Benchmark for NiSO4·H2O (C2/c)

Volume. Calculations give 9.54 Å³/atom with optB88-vdW, 9.47 Å³/atom with r²SCAN, 9.55 Å³/atom with r2SCAN+U, 9.55 Å³/atom with AM05, 9.35 Å³/atom with r2SCAN+D4, 9.29 Å³/atom with r2SCAN+rVV10, 9.7 Å³/atom with PBE0, 10.31 Å³/atom with BLYP, 9.85 Å³/atom with GGA-PBE, 10.18 Å³/atom with vdW-DF2, 9.72 Å³/atom with HSE, 9.38 Å³/atom with GGA-PBEsol, 9.44 Å³/atom with r2SCAN0 and 8.88 Å³/atom with DFT-LDA. Experiment gives 9.50 Å³/atom (diffraction), 9.52 Å³/atom (273 K, diffraction), 9.50 Å³/atom (193 K, diffraction) and 9.49 Å³/atom (113 K, diffraction).

Bulk modulus. Calculations give 71.9 GPa with vdW-DF3-opt2, 71 GPa with optB86b-vdW, 60.5 GPa with AM05, Reuss's bound, as under hydrostatic pressure, 64.1 GPa with PBE0, 60.6 GPa with GGA-PBE, 64.4 GPa with r2SCAN0, Reuss's bound, as under hydrostatic pressure, 63.9 GPa with HSE, 70.3 GPa with GGA-PBEsol, 69.5 GPa with vdW-DF-cx, 83.1 GPa with DFT-LDA, 66.2 GPa with optB86b-vdW, Reuss's bound, as under hydrostatic pressure, 69.3 GPa with r²SCAN, 61 GPa with PBEsol, Reuss's bound at 300 K, on the crystal relaxed again in that and 49.3 GPa with revPBE, Reuss's bound, as under hydrostatic pressure. Experiment gives 60 GPa (monoclinic kieserite type (alpha), high-pressure crystallography).

Density. Calculations give 3.34 g/cm³ with r2SCAN+U, 3.43 g/cm³ with r2SCAN+rVV10, 3.41 g/cm³ with r2SCAN+U+rVV10 and 3.236 g/cm³ with GGA-PBE. Experiment gives 3.357 g/cm³ (monoclinic, 293 K, X-ray density, powder X-ray diffraction).